{"formula": "tetragonal Sc4CNO2(100) surface", "sg": "I4/mmm", "case": "6.7 Å film", "xc": "HISS", "density of states within about 0.2 eV of the Fermi energy [states/eV per atom]": 0.177}
{"formula": "tetragonal LaRuIrB2(100) surface", "sg": "I-4m2", "case": "5.9 Å film", "xc": "PBEsol", "remark": "doubtful", "density of states within about 0.2 eV of the Fermi energy [states/eV per atom]": 0.605}
{"formula": "orthorhombic Ag2Te3(001) surface", "sg": "Immm", "case": "5.0 Å film", "xc": "HISS", "density of states within about 0.2 eV of the Fermi energy [states/eV per atom]": 0.586}
{"formula": "tetragonal BaIr4Si4(001) surface", "sg": "I4/m", "case": "6.1 Å film", "xc": "HSE06", "density of states within about 0.2 eV of the Fermi energy [states/eV per atom]": 0.492}
{"formula": "tetragonal TiPt2Al", "sg": "P4/mmm", "xc": "MS-B86bl", "density of states within about 0.2 eV of the Fermi energy [states/eV per atom]": 0.676, "⟨v_F⟩ [10⁵ m/s]": 3.659}
{"formula": "SrCuP", "sg": "P-6m2", "case": "(11-20) surface, 18.2 Å film", "xc": "PBEsol", "density of states within about 0.2 eV of the Fermi energy [states/eV per atom]": 0.164}
{"formula": "MnIr3Al2", "sg": "P-3m1", "case": "(10-10) surface, 14.7 Å film", "xc": "SCAN+rVV10", "density of states within about 0.2 eV of the Fermi energy [states/eV per atom]": 0.367, "near-E_F spin polarization [%]": 33.13, "maximum local spin moment [μB]": 3.657}
{"formula": "orthorhombic Fe2NiB(010) surface", "sg": "Pnma", "case": "9.8 Å film", "xc": "r2SCAN", "density of states within about 0.2 eV of the Fermi energy [states/eV per atom]": 0.588, "near-E_F spin polarization [%]": -46.26, "maximum local spin moment [μB]": 2.836}
{"formula": "tetragonal Pu2Ni2Sn(100) surface", "sg": "P4/mbm", "case": "10.5 Å film", "xc": "HSE06", "remark": "not the ground state", "density of states within about 0.2 eV of the Fermi energy [states/eV per atom]": 0.394, "near-E_F spin polarization [%]": 26.25, "maximum local spin moment [μB]": 4.871}
{"formula": "Co", "sg": "P6/mmm", "case": "(0001) surface, 11.2 Å film", "xc": "optPBE-vdW", "density of states within about 0.2 eV of the Fermi energy [states/eV per atom]": 1.150, "near-E_F spin polarization [%]": -74.98, "maximum local spin moment [μB]": 1.727}
{"formula": "TaMo2S6", "sg": "Cm", "xc": "rVV10", "density of states within about 0.2 eV of the Fermi energy [states/eV per atom]": 0.319, "G_VRH [GPa]": 34.72, "Hill-averaged Young's modulus [GPa]": 86.58, "ν (Hill average)": 0.247}
{"formula": "rhombohedral Zr2TiVN4", "sg": "R3m", "xc": "r2SCAN", "density of states within about 0.2 eV of the Fermi energy [states/eV per atom]": 0.470}
{"formula": "orthorhombic TiAl5(100) surface", "sg": "Cmmm", "case": "7.9 Å film", "xc": "HSE06", "density of states within about 0.2 eV of the Fermi energy [states/eV per atom]": 0.498}
{"formula": "rock-salt thorium nitride(001) surface", "sg": "Fm-3m", "case": "15.4 Å film", "xc": "r2SCAN", "density of states within about 0.2 eV of the Fermi energy [states/eV per atom]": 0.439}
{"formula": "tetragonal SrLa3Zn2", "sg": "P4/mmm", "xc": "r2SCAN", "density of states within about 0.2 eV of the Fermi energy [states/eV per atom]": 1.219}
{"formula": "rhombohedral Pd2Sn4Sb", "sg": "R-3m", "xc": "PBEsol", "density of states within about 0.2 eV of the Fermi energy [states/eV per atom]": 0.504, "G_VRH [GPa]": 18.17, "Hill-averaged Young's modulus [GPa]": 50.71, "C11 [GPa]": 106.3, "C12 [GPa]": 64.49, "C13 [GPa]": 70.99}
{"formula": "tetragonal BaPtGa3", "sg": "I4mm", "xc": "r2SCAN", "density of states within about 0.2 eV of the Fermi energy [states/eV per atom]": 0.455}
{"formula": "hexagonal LaRhIn", "sg": "P-62m", "xc": "PBEsol", "density of states within about 0.2 eV of the Fermi energy [states/eV per atom]": 0.750}
{"formula": "cubic VRuCoGa(110) surface", "sg": "F-43m", "case": "8.2 Å film", "xc": "WC", "density of states within about 0.2 eV of the Fermi energy [states/eV per atom]": 0.727, "maximum local spin moment [μB]": 0.041}
{"formula": "rhombohedral VSn2Se6", "sg": "R-3", "xc": "r2SCAN+rVV10", "remark": "doubtful: the cells may differ in a second way, such as a distortion that only some of them made, so their differences needn't come from the stated change", "density of states within about 0.2 eV of the Fermi energy [states/eV per atom]": 0.434}
{"formula": "tetragonal Hf2RhAu3(110) surface", "sg": "P4mm", "case": "7.4 Å film", "xc": "PBEsol", "density of states within about 0.2 eV of the Fermi energy [states/eV per atom]": 0.593}
{"formula": "tetragonal DyCu2Si2", "sg": "I4/mmm", "xc": "MS-PBEl", "density of states within about 0.2 eV of the Fermi energy [states/eV per atom]": 0.593, "near-E_F spin polarization [%]": -56.89, "maximum local spin moment [μB]": 4.618, "expt.": "ordered moment 8.2 μB (for Dy, neutron powder diffraction)"}
{"formula": "tetragonal Y5AuTe4(001) surface", "sg": "I4/m", "case": "9.1 Å film", "xc": "PBEsol", "density of states within about 0.2 eV of the Fermi energy [states/eV per atom]": 0.699}
{"formula": "tetragonal ScHfCu(100) surface", "sg": "P4/nmm", "case": "4.7 Å film", "xc": "r2SCAN", "density of states within about 0.2 eV of the Fermi energy [states/eV per atom]": 1.297}
{"formula": "LaIrSn3", "sg": "I4mm", "xc": "PBEsol", "density of states within about 0.2 eV of the Fermi energy [states/eV per atom]": 0.346, "G_VRH [GPa]": 26.59, "Hill-averaged Young's modulus [GPa]": 72.55, "C11 [GPa]": 146.9, "C12 [GPa]": 50.42, "C13 [GPa]": 67.21}
{"formula": "Sc2InS", "sg": "R-3m", "case": "(11-20) surface, 5.3 Å film", "xc": "PBEsol", "density of states within about 0.2 eV of the Fermi energy [states/eV per atom]": 0.865}
{"formula": "tetragonal Ti4CO(110) surface", "sg": "I4_1md", "case": "4.9 Å film", "xc": "PBEsol", "density of states within about 0.2 eV of the Fermi energy [states/eV per atom]": 1.412}
{"formula": "rhombohedral Nb2AuC(11-20) surface", "sg": "R3m", "case": "4.7 Å film", "xc": "r2SCAN", "density of states within about 0.2 eV of the Fermi energy [states/eV per atom]": 0.661}
{"formula": "orthorhombic Au3In5Sn", "sg": "Imm2", "xc": "r2SCAN+SOC", "density of states within about 0.2 eV of the Fermi energy [states/eV per atom]": 0.321}
{"formula": "dihafnium selenide", "case": "slab model of the (0001) surface, about 12 Å thick", "xc": "MS1", "density of states within about 0.2 eV of the Fermi energy [states/eV per atom]": 1.176}
{"formula": "tetragonal Pd8In(110) surface", "sg": "I4/mmm", "case": "11.8 Å film", "xc": "r2SCAN", "density of states within about 0.2 eV of the Fermi energy [states/eV per atom]": 1.177}
{"formula": "orthorhombic La2Ni2Au(110) surface", "sg": "Cmmm", "case": "11.3 Å film", "xc": "HSE06", "density of states within about 0.2 eV of the Fermi energy [states/eV per atom]": 0.651}